Compound; Symmetry; Method; Volume [Å³ per atom]; measured
Sr4Al6O12Te; I-43m; DFT (r2SCAN); 18.0; -
BaSbF5; Pbcm; r2SCAN+rVV10; 16.9; volume 17.44 Å³/atom (diffraction)